trigonal EuMnTeO₆ [P312] by r2SCAN+U → mean atomic volume 13.0 Å^3/atom
tetragonal MgSnBi₂ [I4̄2d] by r2SCAN+rVV10 → mean atomic volume 37.1 Å^3/atom
rhombohedral BaAg₈Se₆ [R3̄] by r2SCAN+rVV10 → mean atomic volume 24.5 Å^3/atom
monoclinic Na₄PdGeO₆ [C2] by r²SCAN → mean atomic volume 10.7 Å^3/atom
orthorhombic La₄MgZn₃ [Pmmm] by r²SCAN → mean atomic volume 27.5 Å^3/atom
rhombohedral CsTlV₂Br₈ [R3̄] by r2SCAN+U+rVV10 → mean atomic volume 35.5 Å^3/atom
monoclinic CdHCl [P2₁/c] by r²SCAN → mean atomic volume 20.9 Å^3/atom
orthorhombic Tm₂OsB₆ [Pbam] by r²SCAN → mean atomic volume 10.3 Å^3/atom
tetragonal Cs₅HI₄ [I4] by r2SCAN+rVV10 → mean atomic volume 52.0 Å^3/atom
LaNiCu2 [Cmcm] by r²SCAN → mean atomic volume 17.3 Å^3/atom
monoclinic Ag₂Nb₄O₁₁ [Cc] by r²SCAN → mean atomic volume 12.2 Å^3/atom; vs experiment: volume 12.12 Å³/atom (diffraction)
monoclinic Y₂Pt₂In₃ [C2/m] by r²SCAN → mean atomic volume 22.1 Å^3/atom
monoclinic ZrCrFe [C2/m] by r²SCAN → mean atomic volume 15.6 Å^3/atom
orthorhombic TaVFe [Imma] by r²SCAN → mean atomic volume 14.0 Å^3/atom
HgRuCl6 [C2/m] by r2SCAN+rVV10 → mean atomic volume 24.8 Å^3/atom
rhombohedral Sr₂CuAu₆Si [R3̄m] by r²SCAN → mean atomic volume 22.4 Å^3/atom